Task: estimate the r2SCAN+rVV10 result for Sr2RuGa [R3m, no. 160] (+1.5% isotropic strain within the (0001) plane).
Answer: V/N 33.1 Å³ per atom

Task: estimate the DFT-PBEsol result for Cd7HgS8 [P3m1].
Answer: V/N 24.8 Å³ per atom

Task: estimate the r2SCAN+rVV10 result for SnBi4S7 [P-3m1] (-2.4% uniaxial strain along [11-20]).
Answer: V/N 25.6 Å³ per atom

Task: estimate the MACE-MPA-0 (machine-learned potential) result for trinickel silicide (Ni3Si) [Pm-3m, no. 221].
Answer: V/N 10.8 Å³ per atom

Task: estimate the DFT (r2SCAN) result for MoW3O12 [Pm, no. 6] (+0.8% isotropic strain within the (001) plane).
Answer: V/N 14.1 Å³ per atom

Q: What does DFT-PBEsol give for Ta2TiCo9 [P-3m1, no. 164]?
A: The V/N is 11.4 Å³ per atom.

Task: estimate the DFT-PBEsol result for Sr4Sn2SiGe3 [Cm, no. 8].
Answer: V/N 27.0 Å³ per atom

Task: estimate the vdW-DF3-opt2 result for AlAsO4 [P2/c].
Answer: V/N 9.1 Å³ per atom
In experiments on AlAsO4 (P3121), the volume is 13.68 Å³/atom (diffraction).

Q: What does PET-OMat-S (machine-learned potential) give for AgSnGaF6 [P312, no. 149] (external pressure of 5 GPa)?
A: The V/N is 14.7 Å³ per atom.

Q: What does PET-OMat-S (machine-learned potential) give for Pb2Zn3S2Te3 [R3m, no. 160]?
A: The V/N is 31.7 Å³ per atom.

Q: What does DFT (r2SCAN) give for Hf2ZnN [P6_3/mmc, no. 194] (external pressure of 6 GPa)?
A: The V/N is 15.0 Å³ per atom.

Task: estimate the HSE03 result for Rb3YCl6 [R-3].
Answer: V/N 36.3 Å³ per atom

Task: estimate the optB88-vdW result for Cd5S3Te2 [I-4m2, no. 119].
Answer: V/N 29.6 Å³ per atom

Task: estimate the hybrid DFT (HSE06) result for CdIn2SiAs4 [I-42m, no. 121].
Answer: V/N 26.2 Å³ per atom

Task: estimate the PET-MAD-S 1.6 (machine-learned potential) result for Li2Ga [Cmcm, no. 63] (-2% [010] uniaxial strain).
Answer: V/N 15.2 Å³ per atom
In experiments on unstrained Li2Ga (Cmcm), the volume is 15.83 Å³/atom (diffraction).

Task: estimate the revTPSS result for NiAs-type PtSn [P6_3/mmc, no. 194].
Answer: V/N 20.1 Å³ per atom
As measured, it has a volume of 19.81 Å³/atom (diffraction).

Task: estimate the DFT (LDA) result for InB3P3As [P3m1, no. 156].
Answer: V/N 14.9 Å³ per atom

Q: What does r2SCAN+D3(BJ) give for Li2CaI4 [Cmmm, no. 65]?
A: The V/N is 32.3 Å³ per atom.

Q: What does PET-OMAD-S (machine-learned potential) give for W3MoN4 [P-6m2, no. 187]?
A: The V/N is 10.0 Å³ per atom.

Task: estimate the DFT (LDA) result for zinc tin antimonide (ZnSnSb2) [I-42d, no. 122].
Answer: V/N 30.1 Å³ per atom

Task: estimate the optPBE-vdW result for TaW2Ti [Imm2, no. 44].
Answer: V/N 16.8 Å³ per atom

Task: estimate the hybrid DFT (HSE06) result for lead(IV) oxide (PbO2) [C2/m, no. 12].
Answer: V/N 14.7 Å³ per atom
In experiments on PbO2 (P42/mnm), the volume is 13.88 Å³/atom (diffraction).

Task: estimate the rMS-RPBEl result for AlB2-type yttrium diboride.
Answer: V/N 12.2 Å³ per atom
As measured, it has a volume of 12.12 Å³/atom (diffraction).

Q: What does PET-MAD-S 1.6 (machine-learned potential) give for MgVGe [P4/nmm, no. 129] (external pressure of 4 GPa)?
A: The V/N is 16.2 Å³ per atom.

Task: estimate the rev-vdW-DF2 result for BaPdPO6 [P312, no. 149].
Answer: V/N 13.6 Å³ per atom

Task: estimate the vdW-DF2 result for Zn2SSe [Cm].
Answer: V/N 23.6 Å³ per atom

Q: What does DFT (r2SCAN) give for Lu2ScInO [P4/mmm]?
A: The V/N is 19.1 Å³ per atom.

Q: What does hybrid DFT (HSE06) give for Ti6GaSi [Pm-3, no. 200]?
A: The V/N is 15.8 Å³ per atom.

Q: What does DFT-PBEsol give for CaSbN [P2_1/m, no. 11]?
A: The V/N is 20.1 Å³ per atom.

Task: estimate the OFR2 result for VNb5N6 [R32, no. 155].
Answer: V/N 10.4 Å³ per atom

Task: estimate the SG4 result for Zr6AuSn [Pm-3, no. 200].
Answer: V/N 20.8 Å³ per atom

Q: What does SOGGA give for Nb3MoRu2 [Cmmm] (-1.5% biaxial strain in the (001) plane)?
A: The V/N is 15.4 Å³ per atom.